We ran r2SCAN on Ir₂NiCuAl₄ (No. 65) and found that its density of states N(E) averaged over approximately E_F ± 0.2 eV is 0.274 states/eV per atom.
As measured, InN (F-43m) has a highest zone-centre phonon of 457 cm⁻¹ (film, Raman scattering). We ran PBEsol on indium nitride (InN) (No. 187) (remark: without LO-TO splitting) and found that its maximum zone-center phonon frequency (no LO-TO splitting) is 298 cm^-1.
When MgZn3O4 (I-42m) (+1% uniaxial strain along [100], other dimensions held) is calculated with rigid-ion Morse (force field), the strain energy is 0.591 meV/atom and the uniaxial stress (+ tensile, − compressive) is 1.605 GPa.
Measurements on NbO (Pm-3m) find a volume of 12.44 Å³/atom (diffraction). We ran SOGGA11 on niobium monoxide (NbO) (No. 221) and found that its atomic volume is 12.3 Å3/atom.
We ran LDA on MoGeO2 (C2/m) (-3% biaxial strain in the (010) plane, other dimensions held) and found that its density of states N(E) averaged over approximately E_F ± 0.2 eV is 0.322 states/eV per atom, its average band velocity magnitude at E_F is 6.402 10⁵ m/s, its strain energy is 28.13 meV/atom and its mean in-plane stress σ_∥ (positive = tensile) is -14.80 GPa.
When unstrained SiO2 (C2221) is measured, the volume is 15.08 Å³/atom (diffraction). When orthorhombic tridymite (SiO2) (C2221) (-3% uniaxial strain along [001]) is calculated with HSE06, the atomic volume is 15.0 Å3/atom.
Measurements on ZrS3 (P21/m) find a highest zone-centre phonon of 527 cm⁻¹ (monoclinic ZrS3 type, Raman spectroscopy). We ran PET-OMat-S+D3(BJ) (machine-learned potential) on zirconium trisulfide (ZrS₃) (No. 11) (remark: without LO-TO splitting) and found that its maximum zone-center phonon frequency (no LO-TO splitting) is 518 cm^-1.
We ran r2SCAN+rVV10 on Ag₃VSSe₃ (No. 160) and found that its formation enthalpy is -0.37 eV per atom.
Measurements on CaGeF6 (ordered ReO3 type, Fm-3m) at ambient pressure find a = 7.96 Å (high-temperature form, at or above 390 K). When CaGeF₆ (No. 225) (at 4 GPa) is calculated with r2SCAN, the unit-cell parameter a is 7.941 Å, the D_calc is 3.006 g/cc, the average nearest-neighbor distance is 1.833 Å and the mean distance between the germanium site and the 6 closest atoms is 1.783 Å.
When LaInSe₂ (No. 31) is calculated with PBEsol, the average electron effective mass is 0.50 mₑ.
We ran r2SCAN on lanthanum diselenide (LaSe₂) (No. 14) and found that its unit-cell parameter a is 8.623 Å, its lattice parameter b is 4.287 Å, its cell length c is 8.562 Å, its D_calc is 6.230 g/cc, its average nearest-neighbor distance is 2.846 Å and its lattice angle β of the conventional cell is 90.22 °.
When MgCd3Zn2Se6 (P3m1) is calculated with HSE06, the calculated minimum vertical band gap is 1.816 eV.
When BaCdGaGe₂ (No. 119) is calculated with r2SCAN, the out-of-plane (c-axis) ρλ product is 64.97 10⁻¹⁶ Ω m².
When In3Al2P3As2 (R3m) is calculated with r2SCAN, the unit-cell parameter a is 4.108 Å, the cell length c is 50.48 Å, the D_calc is 4.330 g/cc and the average nearest-neighbor distance is 2.484 Å.
When Sc₃ZnO (No. 221) is calculated with SevenNet-l3i5 (machine-learned potential), the formation enthalpy is -1.48 eV per atom.
When Ag₄CuAu₃As₄ (No. 121) is calculated with MACE-MPA-0 (machine-learned potential), the atomic volume is 19.1 Å3/atom.
When In3AlP3Sb (R3m) is calculated with PBEsol, the average electron effective mass is 0.07 mₑ.
When Cd2OS (P3m1) is calculated with r2SCAN+D3(BJ)+SOC, the atomic volume is 20.2 Å3/atom.
We ran SCAN+rVV10 on BiSb₃Te₆ (No. 8) and found that its atomic volume is 33.7 Å3/atom.
When PdPtSb (No. 216) is calculated with PBEsol, the calculated band gap E_g is 0.00 eV.
When PbMnF₆ (No. 148) is calculated with PBEsol (remark: doubtful), the largest atomic spin magnetic moment is 2.490 μB.
When ScBrI₂ (No. 12) (at 1.5 GPa) is calculated with r2SCAN+D3(BJ), the calculated minimum vertical band gap is 1.498 eV.
We ran PET-MAD-S 1.6 (machine-learned potential) on CsLi2P (R-3m) and found that its isotropic shear modulus μ (Hill approximation) is 14.77 GPa, its Young's modulus (Voigt–Reuss–Hill average) is 36.27 GPa, its c11 is 70.10 GPa, its c12 is 11.20 GPa, its c13 is 2.41 GPa and its c33 is 38.69 GPa.
When SnZn₄Se₅ (No. 82) is calculated with PBEsol, the average electron effective mass is 0.54 mₑ.
When ScLiSe₂ (No. 164) is calculated with PBEsol (remark: without LO-TO splitting), the maximum zone-center phonon frequency (no LO-TO splitting) is 373 cm^-1.
When Pb₄Cd₂S₃Se₃ (No. 12) is calculated with PBEsol, the atomic volume is 25.0 Å3/atom.
We ran RPA@PBEsol on Fe3PdN (Pm-3m) (remark: doubtful: it includes the strain energy of another functional's geometry) and found that its formation enthalpy is -0.18 eV per atom.
When A15 Nb3Ga (Pm-3n) is calculated with rSCAN, the density of states N(E) averaged over approximately E_F ± 0.2 eV is 1.431 states/eV per atom.
When Ti₃N (No. 182) is calculated with r2SCAN+SOC, the formation enthalpy is -1.09 eV per atom.
We ran PET-OMAD-S (machine-learned potential) on yttrium monocarbide (YC) (No. 166) (on the lattice of YB) (remark: without LO-TO splitting) and found that its maximum zone-center phonon frequency (no LO-TO splitting) is 508 cm^-1.
We ran r2SCAN on Zn₂SnGeP₄ (No. 82) and found that its unit-cell parameter a is 5.548 Å, its cell length c is 11.04 Å, its D_calc is 4.360 g/cc, its average nearest-neighbor distance is 2.372 Å, its shortest center-to-vertex distance in the P coordination polyhedron is 2.344 Å and its maximum first-shell P–neighbour separation r_max is 2.509 Å.
We ran PET-OMAD-S (machine-learned potential) on ZrTi₂Si₂ (No. 127) and found that its frequency of the lowest Γ-point optical mode (negative values denote imaginary frequencies) is 122.0 cm^-1.